DFT (PBEsol) predicts that Mo₄Mn₅CrFe₂ in C2/m, monoclinic has a mean atomic volume of 12 Å^3/atom. HISS predicts that MgLa₃S in Pmmm, orthorhombic has a mean atomic volume of 34 Å^3/atom. DFT (PBEsol) predicts that CeCu2Si2 in I4/mmm has a calculated energy gap of 0.0 eV. Experiment gives CeCu2Si2 (I4/mmm) a band gap of 0 eV (a metal, no gap). MGGAC predicts that AuNCO in Pm has a median ħω of optical transitions of 4.674 eV.